With HSE06, we obtain for NiSrCl<sub>6</sub> in R-3 a calculated VBM–CBM gap of 1.94 eV.
With GW (G0W0 from HSE06), we obtain for Ca2BiI in R-3m a calculated VBM–CBM gap of 2.02 eV.
With HSE06, we obtain for Ag<sub>3</sub>Au<sub>2</sub>Pd<sub>4</sub> in C2/m a calculated VBM–CBM gap of 0.00 eV.
Calculations on ruthenium tetroxide in C2/c (-1% biaxial strain in the (001) plane) with HSE06+D3 yield a calculated VBM–CBM gap of 3.85 eV.
With rVV10, we obtain for n-decane (C<sub>10</sub>H<sub>22</sub>) (at 2 GPa) a calculated VBM–CBM gap of 6.48 eV.
With SCAN+rVV10, we obtain for CrCaF<sub>5</sub> in Immm a calculated VBM–CBM gap of 3.11 eV.
Calculations on C<sub>6</sub>H<sub>22</sub>Cl<sub>4</sub>N<sub>2</sub>Sn in P-1 with LDA yield a calculated VBM–CBM gap of 4.34 eV.
Calculations on tetragonal calcium titanate in I4/mcm (-4.5% biaxial strain in the (001) plane) with AM05 yield a calculated VBM–CBM gap of 2.23 eV. Measurements on unstrained CaTiO3 (orthorhombic, Pnma) find a band gap of 3.6 eV.
With HSE06, we obtain for gamma-TaNO a calculated VBM–CBM gap of 3.38 eV. Measurements on it find a band gap of 2.03 eV (powder, optical).
Calculations on BiCsSSe in R3m (+1.6% biaxial strain in the (0001) plane) with PBEsol yield a calculated VBM–CBM gap of 0.99 eV.
With PBEsol, we obtain for Y3Ta2N5O2 in I4/mmm (at 5 GPa) a calculated VBM–CBM gap of 0.28 eV.
With DD-PBE0, we obtain for HP3-silicon disulfide (at 6 GPa) a calculated VBM–CBM gap of 3.59 eV.
With HSE06, we obtain for NiPd<sub>2</sub>CoGe<sub>8</sub> in C2 a calculated VBM–CBM gap of 0.00 eV.
With HSE06+D3(BJ), we obtain for a nanosheet of zinc indium selenide a calculated VBM–CBM gap of 0.00 eV.
With r2SCAN, we obtain for Ir<sub>12</sub>FeMn<sub>3</sub> in Im-3m a calculated VBM–CBM gap of 0.00 eV.
Calculations on boron monosulfide in P6<sub>3</sub>/mmc with rev-vdW-DF2 yield a calculated VBM–CBM gap of 0.00 eV. Measurements on BS (rhombohedral (r-BS), R-3m) find an optical gap of 3.1 eV (powder, absorption onset at 400 nm, p-type, UV-vis absorption).
With LDA, we obtain for Co<sub>2</sub>TiAs<sub>2</sub> in P-3m1 (+1% uniaxial strain along [1-100]) a calculated VBM–CBM gap of 0.00 eV.
With LDA, we obtain for VGe in P2<sub>1</sub>3 a calculated VBM–CBM gap of 0.00 eV.
With HSE03, we obtain for WPd3Cu2 in P4/mmm (-2% biaxial strain in the (001) plane) a calculated VBM–CBM gap of 0.00 eV.
Calculations on C<sub>16</sub>H<sub>8</sub>F<sub>6</sub>O<sub>6</sub>S<sub>2</sub> in P-1 (at 1.5 GPa) with r2SCAN+D3(BJ) yield a calculated VBM–CBM gap of 1.87 eV.
With PBEsol+DMFT, we obtain for copper iron sulfide in I-4 a calculated VBM–CBM gap of 0.00 eV. In experiments on CuFeS2 (chalcopyrite, I-42d), the band gap is 0.53 eV (298 K).
Calculations on Sn<sub>2</sub>Pb<sub>4</sub>STe<sub>5</sub> in P3m1 with TPSSh yield a calculated VBM–CBM gap of 0.80 eV.
Calculations on Nb3Cr8Zn in P3m1 with HSE06 yield a calculated VBM–CBM gap of 0.00 eV.
With HSE06, we obtain for Al<sub>4</sub>Ga<sub>2</sub>Sb<sub>3</sub>As<sub>3</sub> in Cm a calculated VBM–CBM gap of 0.85 eV.
Calculations on C<sub>22</sub>H<sub>18</sub>Cl<sub>2</sub>N<sub>2</sub>Pd in P-1 with MN15 yield a calculated VBM–CBM gap of 5.72 eV.
Calculations on tetragonal strontium titanate in I4/mcm (-0.75% biaxial strain in the (110) plane) with HSE06 yield a calculated VBM–CBM gap of 3.35 eV. Experiment gives unstrained SrTiO3 (perovskite, I4/mcm) a band gap of 3.26 eV (single crystal, 3 K, optical absorption).
With LDA, we obtain for Zn8Se5STe2 in F222 a calculated VBM–CBM gap of 0.00 eV.
Calculations on CuPt<sub>4</sub>NiCo<sub>4</sub> in Cm with HSE12s yield a calculated VBM–CBM gap of 0.00 eV.
With r2SCAN+rVV10, we obtain for ScBi2S4 in R-3m (on the lattice of ScBi2Se4) a calculated VBM–CBM gap of 0.00 eV.
Calculations on HgLi<sub>2</sub>SiS<sub>3</sub>Se in Cc with OFR2 yield a calculated VBM–CBM gap of 1.59 eV.
With HSE06, we obtain for wolframite-type nickel tungstate (at 4 GPa) a calculated VBM–CBM gap of 3.26 eV. In experiments on NiWO4 (wolframite, P2/c) at ambient pressure, the band gap is 2.97 eV.
With PBEsol, we obtain for CuCrZr in P4/nmm (remark: not the ground state; doubtful) a calculated VBM–CBM gap of 0.00 eV.